Simulation summary

1. WSSe [Pm], sheet, 1 layer: HSE06+D3(BJ) computed electronic band gap 2.13 eV; vs measured: WSSe (P3m1): optical gap 1.89 eV (film, 1 layer, 4 K, reflectance contrast and photoluminescence)
2. Ag2Cu2Al [P3m1], neutral Ag vacancy (next to 6 Ag and 6 Cu), 40-atom cell, from the pure elements: DFT-PBEsol defect formation energy 1.13 eV
3. Au<sub>2</sub>CuSn<sub>4</sub> [C2/m]: PET-OMAD-S (machine-learned potential) V/N 22.1 Å³ per atom
4. TeO<sub>2</sub> [Fdd2]: hybrid DFT (HSE06) lattice parameter a 8.285 Å, unit cell dimension b 10.36 Å, unit-cell edge length c 4.580 Å, crystallographic density D<sub>x</sub> 5.394 g/cm³, average nearest-neighbor distance 1.871 Å, closest atom–atom distance 1.871 Å; vs measured: TeO2 (α (paratellurite), P41212): density 6 g/cm³ (single crystal)